Crystal, Symmetry, Case, lab value, Theory, Remark, Result
ordered HgS₀.₅Se₀.₅, "P3m1, No. 156", +1% uniaxial strain along [0001], -, PET-OMat-S (machine-learned potential), without LO-TO splitting, highest Γ-point phonon frequency 221 cm⁻¹
PbSrFeBiO₆, "F4̄3m, No. 216", -, -, DFT (PBEsol), not the ground state, magnetic moment 0.29 Bohr magnetons per atom
ordered SnS₁.₂₅Se₀.₇₅, "Cm, No. 8", -, -, PET-OMAD-S (machine-learned potential), -, mean atomic volume 24.1 A^3/atom
W₃TiSSe₇, "P3m1, No. 156", -, -, PBE+D3(BJ), -, ΔEf -0.70 eV atom⁻¹
Cu3ZnO4, Pmm2, -, -, vdW-DF-cx, -, ΔEf -0.75 eV atom⁻¹
In₂Al₅BN₈, "P3m1, No. 156", at 3 GPa, -, DFT (PBE), -, unit cell dimension a 3.159 angstrom; unit-cell parameter c 20.66 angstrom; density ρ 4.534 g/cm3; mean nearest-neighbor separation 1.854 angstrom; d_min(N–first shell) 1.492 angstrom; longest N–X distance (X = first-shell neighbor) 2.072 angstrom
Pb₂OSe, "P4̄m2, No. 115", -, -, DFT-LDA, -, lowest optical-branch frequency at the BZ center (negative for an imaginary mode) -163.0 cm⁻¹
LaLuAl2O6, P4/mmm, -, -, RPBE, -, ΔEf -3.01 eV atom⁻¹
ordered In₀.₅Ga₀.₅P, "P3m1, No. 156", +2.4% biaxial strain in the (0001) plane, "unstrained In0.5Ga0.5P (alloy, F-43m): highest zone-centre phonon 372 cm⁻¹ (infrared transmission)", r2SCAN meta-GGA, without LO-TO splitting, highest Γ-point phonon frequency 350 cm⁻¹
CdHg₃Zn₂Se₆, "P3m1, No. 156", -, -, DFT (PBEsol), -, ΔEf -0.38 eV atom⁻¹
Ti2IrPtSi4, Pm, -, -, PET-OMat-S (machine-learned potential), -, Voigt–Reuss–Hill shear modulus 29.74 GPa; Young's modulus (Voigt–Reuss–Hill average) 84.02 GPa
CdSiP2, I-42d, on the lattice of CdSiAs2, "unstrained CdSiP2 (chalcopyrite, I-42d): smallest direct gap 2.75 eV (300 K, electroreflectance)", HSEsol, -, calculated direct band gap 1.876 eV
KMnSb, "P4/nmm, No. 129", -, "ordered moment 4.1 μB (powder, for Mn, 11 K, neutron diffraction)", r2SCAN meta-GGA, -, Voigt–Reuss–Hill shear modulus 16.19 GPa; Young's modulus (Voigt–Reuss–Hill average) 40.56 GPa; largest on-site spin moment 4.219 Bohr magnetons; Poisson's ratio (Hill) 0.253; polycrystalline longitudinal sound velocity 3.484 km s⁻¹
ordered In₀.₆Ga₀.₄As, "I4̄m2, No. 119", -1.5% biaxial strain in the (100) plane, -, GFN1-xTB (tight binding), -, mean atomic volume 25.3 A^3/atom
Na₂SnCl₆, "Fm3̄m, No. 225", -, -, r2SCAN meta-GGA, -, density ρ 2.651 g/cm3; mean nearest-neighbor separation 2.662 angstrom; unit cell dimension a 9.815 angstrom; average distance from the Na site to its 12 nearest neighbors 3.470 angstrom
PbGe₇, "Pmm2, No. 25", -, -, DFT (PBEsol), -, electronic density of states near the Fermi level (within about 0.2 eV) 0.079 states/eV per atom
Zn₆S₅Te, "P3m1, No. 156", -, -, SevenNet-l3i5 (machine-learned potential), -, Voigt–Reuss–Hill shear modulus 21.67 GPa; Young's modulus (Voigt–Reuss–Hill average) 58.33 GPa; elastic stiffness c11 93.70 GPa; elastic stiffness c12 49.87 GPa; elastic stiffness c13 41.39 GPa; elastic stiffness c33 115.3 GPa
PbHgSSe, "Pmm2, No. 25", at 3 GPa, -, DFT (PBEsol), -, electronic density of states near the Fermi level (within about 0.2 eV) 0.222 states/eV per atom; Fermi-surface average of vF 7.714 10⁵ m/s
AuZn, Fd-3m, -, -, LDA (VWN), -, electronic density of states near the Fermi level (within about 0.2 eV) 0.247 states/eV per atom; Fermi-surface average of vF 14.14 10⁵ m/s
Ta3VN4O4, Cm, -, -, rSCAN, -, calculated band gap Eg 1.67 eV
ordered Hf₁.₅Zr₁.₅AlN, "Amm2, No. 38", +2.4% biaxial strain in the (100) plane, -, DFT (PBEsol), -, longest N–X distance (X = first-shell neighbor) 2.295 angstrom; out-of-plane strain ε⊥ for the (100) orientation -1.608 %
Os₃NiSb₃As₅, "Pm, No. 6", -, -, DFT (PBE), -, density ρ 9.959 g/cm3; mean nearest-neighbor separation 2.514 angstrom; unit cell dimension a 5.620 angstrom; length of lattice vector b 3.171 angstrom; unit-cell parameter c 12.81 angstrom; angle β between the conventional lattice vectors a and c 90.77 °
Sb₂Te₃, -, sheet, -, DFT-LDA, -, conduction-band effective mass 0.11 m0
B₆O, "R3̄m, No. 166", -1.5% uniaxial strain along [0001], unstrained B6O (R-3m): volume 7.37 Å³/atom (diffraction), MACE-MPA-0 (machine-learned potential), -, mean atomic volume 7.2 A^3/atom